[r²SCAN] cubic perovskite SrZrO3: calculated min. direct gap = 4.21 eV
[HSE06] double perovskite Sr2GdRuO6: calculated min. direct gap = 2.36 eV
[HSE06] TbAlSn2O7 (P21/c) (remark: 4f levels left out): calculated min. direct gap = 4.01 eV
[HSE06] Zn4Ta2O9 (P-3c1): calculated min. direct gap = 4.87 eV
[HSE06] BaSiN2 (Cmce): calculated min. direct gap = 4.28 eV; vs observed: optical gap = 4.1 eV (roughly, at an unstated temperature)
[HSE06] CdAlSbTe (R3m): calculated min. direct gap = 1.78 eV, calculated E_g^SOC = 1.52 eV
[HSE06] Be5Te3Se2 (I-4m2): calculated min. direct gap = 2.68 eV, calculated E_g^SOC = 2.33 eV
[HSE06] Sc2CS (P63/mmc): calculated min. direct gap = 1.28 eV
[r²SCAN] CaPbTi2O6 (Amm2): calculated min. direct gap = 2.74 eV
[HSE06] Ra2Ta2O7 (Cmcm): calculated min. direct gap = 4.52 eV, calculated E_g^SOC = 4.42 eV, crystal density = 9.16 g/cm^3, energy relative to competing phases = 30 meV atom⁻¹
[HSE06] Zn2SiS4 (I-42m): calculated min. direct gap = 4.28 eV, crystal density = 3.23 g/cm^3, energy relative to competing phases = 18 meV atom⁻¹
[HSE06] Y2Si2O7 (P21/c): calculated min. direct gap = 7.05 eV
[HSE06] N2S3O5 (P21/c): calculated min. direct gap = 4.02 eV
[HSE06] As2Te2Se (C2/m): calculated min. direct gap = 1.06 eV, calculated E_g^SOC = 0.91 eV; vs observed: As2Te2Se (amorphous): optical gap = 1.2 eV (absorption gap extrapolated to 0 K)
[HSE06] Mg2SnGeP4 (I-4): calculated min. direct gap = 2.27 eV
[rev-vdW-DF2] CdRe2O8 (P-3m1): calculated min. direct gap = 4.19 eV
[HSE06] tetragonal LaVO4 (I41/amd): calculated min. direct gap = 4.60 eV, calculated E_g^SOC = 4.58 eV; vs observed: LaVO4 (monoclinic monazite, P21/c): band gap = 3.5 eV (powder)
[HSE06] ZnBeGe2N4 (I-4): calculated min. direct gap = 3.86 eV, calculated E_g^SOC = 3.86 eV, crystal density = 5.60 g/cm^3, energy relative to competing phases = 46 meV atom⁻¹
[r2SCANh] TlDySe2 (R-3m) (remark: 4f levels left out): calculated min. direct gap = 2.84 eV, calculated E_g^SOC = 1.85 eV
[r2SCANh] TiGeO4 (Cmmm): calculated min. direct gap = 2.64 eV, crystal density = 5.22 g/cm^3, energy relative to competing phases = 18 meV atom⁻¹
[HSE06] Y3CoO6 (Cmc21): calculated min. direct gap = 3.35 eV, crystal density = 5.30 g/cm^3, energy relative to competing phases = 24 meV atom⁻¹
[HSE06] pyrite PtP2: calculated min. direct gap = 2.15 eV
[HSE06] Rb2Ba3I8 (C2/m): calculated min. direct gap = 5.00 eV
[HSE06] LaTaON2 (Fmmm): calculated min. direct gap = 1.69 eV, calculated E_g^SOC = 1.62 eV; vs observed: LaTaON2 (alloy, Imma): band gap = 2.0 eV (optical measurement); LaTaON2 (perovskite): optical gap = 2.0 eV (powder, 298 K, diffuse reflectance onset)